In the lab, unstrained PdSe2 (layered pentagonal, Pbca) shows a band gap of 0.5 eV (optical transmission and reflection). 1T-palladium diselenide (-1% uniaxial strain along [1-100]) was studied in hybrid DFT (HSE06), where its theoretical band-gap energy equals 0.00 eV.
Within DFT (r2SCAN), Pb4Zn3Se7 (R3m) is found to have a density of states N(E) averaged over approximately EF ± 0.4 eV of 0.056 states/eV per atom.
Fe2PdAl2B2 (Cmmm) (-0.8% biaxial strain in the (001) plane) was studied in DFT (r2SCAN), where its magnetic moment per atom equals 0.41 μB per atom.
Cs5AuO2Te (P4/mmm) (-0.75% uniaxial strain along [001]) was studied in hybrid DFT (HSE06), where its mean transverse normal strain equals 0.239 %.